Simulation summary

Within M11, zircon-type ScVO₄ (space group I4₁/amd) is found to have a calculated band gap of 9.92 eV. Measurements on it find an optical gap of 3.49 eV (77 K, lowest band of the luminescence excitation spectrum). rhombohedral cadmium scandium oxide (CdSc₂O) (space group R3̄m) was studied in HISS, where its calculated band gap equals 0.00 eV.